DFT results

Experiment gives CuTaS3 (Pnma) a = 9.49, b = 3.53, c = 11.82 Å (diffraction, on the paper's own axes). DFT-PBEsol predicts that CuTaS3 (No. 62) (-0.75% uniaxial strain along [001]) has a lattice constant a of 9.413 Å, a lattice constant b of 3.470 Å, a lattice constant c of 11.60 Å, a density of 5.972 g/cm³, a mean distance to the nearest neighbour of 2.264 Å and a shortest distance from S to its first shell of neighbours of 2.250 Å.
DFT-PBEsol predicts that Hf2ZrTiN4 (No. 65) has a lattice constant a of 6.290 Å, a lattice constant b of 8.898 Å, a lattice constant c of 3.153 Å, a density of 10.39 g/cm³ and a mean distance to the nearest neighbour of 2.202 Å.
DFT-PBE predicts that Hf3CoNiSi3 (No. 38) (+0.8% biaxial strain in the (001) plane) has a lattice constant a of 12.94 Å, a lattice constant b of 3.860 Å, a lattice constant c of 9.845 Å, a density of 9.958 g/cm³, a mean distance to the nearest neighbour of 2.462 Å and a shortest distance from Hf to its first shell of neighbours of 2.697 Å.
DFT-PBE predicts that HgZnSTe (R3m) (at 6 GPa) has a lattice constant a of 4.163 Å, a lattice constant c of 20.26 Å, a density of 6.971 g/cm³, a mean distance to the nearest neighbour of 2.416 Å, a shortest distance from Te to its first shell of neighbours of 2.564 Å and a longest distance from Te to its first shell of neighbours of 2.743 Å.
DFT-PBE predicts that BaAu4As2 (No. 166) has a lattice constant a of 4.615 Å, a lattice constant c of 25.90 Å, a density of 11.21 g/cm³ and a mean distance to the nearest neighbour of 2.758 Å.
PBE+U predicts that LiTl2NiF6 (No. 225) has a lattice constant a of 8.106 Å.
Experimentally, Si3N4 (cubic spinel (c-Si3N4), Fd-3m) at ambient pressure has a = 7.732 Å (0 K, synchrotron x-ray powder diffraction). Experimentally, Si3N4 (γ, spinel, Fd-3m) at ambient pressure has a density of 4.03 g/cm³. DFT-PBEsol gives gamma-Si3N4 (Fd-3m) (at 6 GPa) a lattice constant a of 7.698 Å, a density of 4.085 g/cm³, a mean distance to the nearest neighbour of 1.795 Å, a shortest distance from N to its first shell of neighbours of 1.765 Å, a longest distance from N to its first shell of neighbours of 1.870 Å and a change in volume of -1.852 %.
Experiment gives unstrained Ti2Ag (MoSi2 type (C11b), I4/mmm) a = 2.95 Å. DFT-PBEsol gives Ti2Ag (I4/mmm) (-1% biaxial strain in the (001) plane) a lattice constant a of 2.870 Å, a lattice constant c of 12.04 Å, a density of 6.814 g/cm³, a mean distance to the nearest neighbour of 2.803 Å, a shortest distance from Ag to its first shell of neighbours of 2.870 Å and a longest distance from Ag to its first shell of neighbours of 2.899 Å.
rev-vdW-DF2 gives Ga2InB3N6 (R3) (at 3 GPa) a lattice constant a of 5.000 Å, a lattice constant c of 18.34 Å, a density of 4.652 g/cm³ and a mean distance to the nearest neighbour of 1.577 Å.
DFT-PBEsol gives SrCaTi2O6 (No. 121) (at 2 GPa) a lattice constant a of 5.378 Å, a lattice constant c of 7.778 Å, a density of 4.716 g/cm³, a mean distance to the nearest neighbour of 2.047 Å, a shortest distance from O to its first shell of neighbours of 1.939 Å and a longest distance from O to its first shell of neighbours of 1.944 Å.
PBE+U predicts that CoMnFeO4 (C2/c) has a lattice constant a of 8.351 Å, a lattice constant b of 8.390 Å, a lattice constant c of 6.058 Å and a β of the conventional cell of 132.9 °.
In experiments on unstrained Ag (Fm-3m), the density is 10.5 g/cm³ (pure). In experiments on unstrained Ag (P63/mmc), a = 2.93, c = 4.79 Å (diffraction). DFT-PBE predicts that hcp silver (-2.4% biaxial strain in the (0001) plane) has a lattice constant a of 2.860 Å, a lattice constant c of 4.897 Å, a density of 10.32 g/cm³, a mean distance to the nearest neighbour of 2.860 Å, a shortest distance from Ag to its first shell of neighbours of 2.860 Å and a longest distance from Ag to its first shell of neighbours of 2.953 Å.
DFT-PBEsol gives CoZnO3 (No. 148) (-0.5% uniaxial strain along [0001]) a lattice constant a of 4.891 Å, a lattice constant c of 13.45 Å, a density of 6.164 g/cm³, a mean distance to the nearest neighbour of 1.877 Å, a shortest distance from O to its first shell of neighbours of 1.855 Å and a longest distance from O to its first shell of neighbours of 1.965 Å.
PBE+D3(BJ) gives Bi2Sc2Se3Te3 (Cm) a lattice constant a of 14.29 Å, a lattice constant b of 3.892 Å, a lattice constant c of 10.27 Å, a density of 6.563 g/cm³, a mean distance to the nearest neighbour of 2.801 Å and a β of the conventional cell of 92.33 °.
DFT-PBE predicts that InGa2AlO6 (No. 8) (-3% uniaxial strain along [100]) has a lattice constant a of 12.22 Å, a lattice constant b of 3.154 Å, a lattice constant c of 6.043 Å, a density of 5.529 g/cm³, a mean distance to the nearest neighbour of 1.895 Å and a shortest distance from Al to its first shell of neighbours of 1.885 Å.
DFT-PBE gives Ta2Co21B6 (No. 225) a lattice constant a of 10.49 Å.
DFT (LDA) gives Pb5Ge2Si5 (No. 156) (at 2 GPa) a lattice constant a of 3.767 Å, a lattice constant c of 24.55 Å, a density of 7.272 g/cm³, a mean distance to the nearest neighbour of 2.548 Å, a shortest distance from Pb to its first shell of neighbours of 2.620 Å and a longest distance from Pb to its first shell of neighbours of 3.252 Å.
DFT-PBEsol predicts that ordered GaAs0.5P0.5 (No. 8) (-2% uniaxial strain along [001]) has a lattice constant a of 6.792 Å, a lattice constant b of 11.77 Å, a lattice constant c of 6.312 Å, a density of 4.845 g/cm³, a mean distance to the nearest neighbour of 2.364 Å and a shortest distance from P to its first shell of neighbours of 2.339 Å.
DFT-PBEsol gives CdZnO2 (R3m) (-1% biaxial strain in the (0001) plane) a lattice constant a of 3.321 Å, a lattice constant c of 17.11 Å, a density of 6.394 g/cm³, a mean distance to the nearest neighbour of 2.007 Å, a shortest distance from Cd to its first shell of neighbours of 2.153 Å and a longest distance from Cd to its first shell of neighbours of 2.174 Å.
DFT-PBEsol gives Si8C3Ge5 (No. 8) (-1.2% biaxial strain in the (001) plane) a lattice constant a of 23.57 Å, a lattice constant b of 3.473 Å, a lattice constant c of 6.540 Å, a density of 3.890 g/cm³, a mean distance to the nearest neighbour of 2.106 Å and a shortest distance from C to its first shell of neighbours of 1.857 Å.
DFT-PBEsol predicts that GaAl6N7 (No. 160) (+1% biaxial strain in the (0001) plane) has a lattice constant a of 3.139 Å, a lattice constant c of 53.08 Å, a density of 3.626 g/cm³, a mean distance to the nearest neighbour of 1.901 Å, a shortest distance from N to its first shell of neighbours of 1.889 Å and a longest distance from N to its first shell of neighbours of 1.957 Å.
DFT-PBE gives TiNbGe4 (No. 22) a lattice constant a of 5.055 Å, a lattice constant b of 8.706 Å, a lattice constant c of 8.886 Å, a density of 7.325 g/cm³ and a mean distance to the nearest neighbour of 2.650 Å.
In experiments on Mn (I-43m) at ambient pressure, the density is 7.3 g/cm³ (300 K). DFT-PBE gives manganese (No. 225) (at 4 GPa) (remark: doubtful) a lattice constant a of 3.492 Å, a density of 8.566 g/cm³, a mean distance to the nearest neighbour of 2.470 Å, a shortest distance from Mn to its first shell of neighbours of 2.470 Å, a longest distance from Mn to its first shell of neighbours of 2.470 Å and a change in volume of -1.354 %.
DFT (r2SCAN) gives Sr3ZrHf2O9 (No. 123) (-2.25% biaxial strain in the (110) plane) a lattice constant a of 4.108 Å, a lattice constant c of 12.09 Å, a density of 6.968 g/cm³, a mean distance to the nearest neighbour of 2.195 Å, a shortest distance from Sr to its first shell of neighbours of 2.848 Å and a longest distance from Sr to its first shell of neighbours of 2.960 Å.
DFT-PBE predicts that Pt3NiGeSi3 (No. 6) has a lattice constant a of 5.590 Å, a lattice constant b of 3.576 Å, a lattice constant c of 6.001 Å, a density of 11.09 g/cm³, a mean distance to the nearest neighbour of 2.397 Å and a β of the conventional cell of 90.09 °.
In experiments on GaAs (F-43m), a = 5.654 Å (zincblende) and the density is 5.36 g/cm³ (zincblende). DFT-PBEsol gives cubic gallium arsenide a lattice constant a of 5.690 Å, a density of 5.215 g/cm³, a mean distance to the nearest neighbour of 2.464 Å, a shortest distance from As to its first shell of neighbours of 2.464 Å and a longest distance from As to its first shell of neighbours of 2.464 Å.
r2SCAN+D3(BJ) gives B2NP (Cmm2) (at 1 GPa) a lattice constant a of 2.818 Å, a lattice constant b of 7.038 Å, a lattice constant c of 5.013 Å, a density of 2.225 g/cm³, a mean distance to the nearest neighbour of 1.555 Å and a shortest distance from B to its first shell of neighbours of 1.451 Å.
DFT-PBE predicts that Cs2PtAuO6 (No. 225) has a lattice constant a of 8.517 Å, a density of 8.105 g/cm³, a mean distance to the nearest neighbour of 2.213 Å, a shortest distance from Pt to its first shell of neighbours of 1.973 Å and a longest distance from Pt to its first shell of neighbours of 1.973 Å.
DFT-PBEsol gives KNaTaNbO6 (No. 47) (-0.8% biaxial strain in the (100) plane) a lattice constant a of 3.977 Å, a lattice constant b of 5.565 Å, a lattice constant c of 5.567 Å, a density of 5.821 g/cm³, a mean distance to the nearest neighbour of 2.134 Å and a shortest distance from Ta to its first shell of neighbours of 1.970 Å.
rev-vdW-DF2 predicts that SnGeO2 (Cm) has a lattice constant a of 4.878 Å, a lattice constant b of 4.703 Å, a lattice constant c of 11.59 Å, a density of 5.579 g/cm³, a mean distance to the nearest neighbour of 1.988 Å and a β of the conventional cell of 90.33 °.
DFT-PBEsol predicts that Ti2PtCu (No. 123) has a lattice constant a of 3.142 Å, a lattice constant c of 5.944 Å, a density of 10.03 g/cm³ and a mean distance to the nearest neighbour of 2.657 Å.
DFT-PBE predicts that VMoCrNi9 (No. 160) has a lattice constant a of 5.041 Å and a lattice constant c of 18.69 Å.